Computed values

Q: What does PBE0-1/3 give for Cs<sub>5</sub>H<sub>3</sub>F<sub>2</sub> (C2/m, no. 12) ((001) plane strained biaxially by +2.4%, remaining dimensions unchanged)?
A: The calculated band gap E<sub>g</sub> is 5.17 eV.

Q: What does DFT-HSE06 give for CdZnSi<sub>2</sub>Sb<sub>3</sub>P (P1, no. 1)?
A: The calculated band gap E<sub>g</sub> is 1.15 eV.

Task: estimate the DFT-HSE06 result for Cd<sub>2</sub>GeSn<sub>3</sub>Se<sub>6</sub> (C2/m, no. 12).
Answer: calculated band gap E<sub>g</sub> 0.00 eV

Task: estimate the SCAN+rVV10 result for WMo<sub>2</sub>Cr (P4mm, no. 99).
Answer: calculated band gap E<sub>g</sub> 0.00 eV

Task: estimate the DFT-r2SCAN result for CsCu<sub>2</sub>BiCl<sub>6</sub> (R-3, no. 148) (under 1 GPa).
Answer: calculated band gap E<sub>g</sub> 2.40 eV

Task: estimate the HISS+SOC result for W2Nb (Cmcm) (+2.4% biaxial strain in the (100) plane).
Answer: calculated band gap E<sub>g</sub> 0.00 eV

Task: estimate the DFT-r2SCAN result for tetragonal zirconium oxide sulfide (P4/nmm, no. 129).
Answer: calculated band gap E<sub>g</sub> 1.19 eV

Task: estimate the DFT-PBEsol result for Cu<sub>2</sub>CdSiS<sub>2</sub>Te<sub>2</sub> (Fmm2, no. 42) (under 2 GPa).
Answer: calculated band gap E<sub>g</sub> 0.40 eV

Task: estimate the PBE0-1/3 result for Mg<sub>5</sub>CdO<sub>6</sub> (P-6m2, no. 187) (fixed Mg<sub>5</sub>ZnO<sub>6</sub> cell).
Answer: calculated band gap E<sub>g</sub> 4.84 eV

Task: estimate the DFT-HSE06 result for β-magnesium silver antimonide (P4/nmm, no. 129).
Answer: calculated band gap E<sub>g</sub> 0.00 eV
In the lab, MgAgSb (I-4c2) shows a band gap of 0.16 eV (estimate from experiment).

Task: estimate the DFT-HSE06 result for SnSeTe (P-3m1, no. 164) (under biaxial strain of +3% in the (0001) plane).
Answer: calculated band gap E<sub>g</sub> 0.00 eV

Task: estimate the HSE06+D3(BJ) result for InSbSeTe2 (C2/m) (on the lattice of BiSbSeTe2).
Answer: calculated band gap E<sub>g</sub> 0.25 eV

Q: What does RS-DDH give for K<sub>2</sub>AuAs (Cmcm, no. 63)?
A: The calculated band gap E<sub>g</sub> is 1.77 eV.

Q: What does SOGGA11-X give for barium hafnium sulfide (R-3c, no. 167)?
A: The calculated band gap E<sub>g</sub> is 3.63 eV.

Q: What does HISS give for MoRh<sub>2</sub>Cu (Pmmm, no. 47)?
A: The calculated band gap E<sub>g</sub> is 0.00 eV.

Q: What does HISS give for rock-salt stannous telluride (-0.75% uniaxial strain parallel to [001])?
A: The calculated band gap E<sub>g</sub> is 0.33 eV.
In the lab, unstrained SnTe (rock-salt, Fm-3m) shows a band gap of 0.3 eV (0 K, direct).

Q: What does DFT-r2SCAN give for VAg<sub>4</sub> (Fmmm, no. 69)?
A: The calculated band gap E<sub>g</sub> is 0.00 eV.

Task: estimate the DFT (LDA) result for In<sub>2</sub>Ga<sub>2</sub>AlSb<sub>5</sub> (Imm2, no. 44).
Answer: calculated band gap E<sub>g</sub> 0.00 eV

Task: estimate the DFT-HSE06 result for In₂MnCdF₆ (Fm3̄m) (in the In₂MnZnF₆ lattice).
Answer: calculated band gap E<sub>g</sub> 2.85 eV

Task: estimate the DFT-HSE06 result for K<sub>3</sub>ClI<sub>2</sub> (P-3m1, no. 164).
Answer: calculated band gap E<sub>g</sub> 4.81 eV

Q: What does PBEsol+DMFT give for Ti<sub>4</sub>Si<sub>3</sub>Pt (Cmmm, no. 65)?
A: The calculated band gap E<sub>g</sub> is 0.00 eV.

Q: What does HISS+SOC give for wurtzite cadmium monosulfide (P6<sub>3</sub>mc, no. 186) (-2.25% uniaxial strain parallel to [1-100])?
A: The calculated band gap E<sub>g</sub> is 2.63 eV.
Experiment gives unstrained CdS (greenockite, P63mc) a band gap of 2.4 eV.

Task: estimate the DD-RSH-CAM result for In<sub>2</sub>P<sub>2</sub>S<sub>2</sub>Te<sub>5</sub>Se (P1, no. 1) (+1% uniaxial strain parallel to [010]).
Answer: calculated band gap E<sub>g</sub> 1.55 eV

Task: estimate the r2SCAN+D3(BJ) result for GaB3N2As2 (Imm2).
Answer: calculated band gap E<sub>g</sub> 0.45 eV